Computed values

Task: estimate the BLYP result for AlTi4N3 (P63/mmc).
Answer: heat of formation -1.41 eV/atom

Q: What does DFT (PBEsol) give for WAl<sub>4</sub> (#8)?
A: The heat of formation is -0.14 eV/atom.

Q: What does r2SCANh give for MnPS3 (C2/m)?
A: The heat of formation is -0.73 eV/atom.

Q: What does revPBE+D3 give for BaIn2O4 (P21/c)?
A: The heat of formation is -1.89 eV/atom.

Task: estimate the r2SCAN meta-GGA result for TlAgSe<sub>2</sub> (#162).
Answer: heat of formation 0.04 eV/atom

In experiments on MoOCl2 (C2/m), the formation enthalpy is -126 kcal/mol (298 K).
Q: What does r2SCAN+rVV10 give for MoOCl2 (C2/m)?
A: The heat of formation is -1.57 eV/atom.

Q: What does DFT (PBEsol) give for NbSbO<sub>4</sub> (#33)?
A: The heat of formation is -2.17 eV/atom.

As measured, Co2FeGa (Fm-3m) has a formation enthalpy of -103.2 kJ/mol (powder, 298 K, high-temperature direct synthesis calorimetry).
Task: estimate the DFT (PBE) result for full-Heusler Co<sub>2</sub>FeGa.
Answer: heat of formation -0.22 eV/atom

Q: What does vdW-DF-cx give for tin hypothiodiphosphate (Sn<sub>2</sub>P<sub>2</sub>S<sub>6</sub>) (#7)?
A: The heat of formation is -0.40 eV/atom.

Q: What does r2SCAN, corrected for spin-orbit coupling give for Bi3(TeO6)(BO3) (P63)?
A: The heat of formation is -1.44 eV/atom.

Measurements on PtS (P42/mmc) find a formation enthalpy of -83.1 kJ/mol (cooperite (B17), 298 K).
Task: estimate the DFT (PBE) result for tetragonal platinum monosulfide.
Answer: heat of formation -0.44 eV/atom

In experiments on CoTiO3 (R-3), the formation enthalpy is -1207 kJ/mol (298 K).
Task: estimate the PET-OMATPES (a learned potential that was trained on r2SCAN), at its own relaxed structure and not DFT's result for CoTiO3 (R-3).
Answer: heat of formation -2.42 eV/atom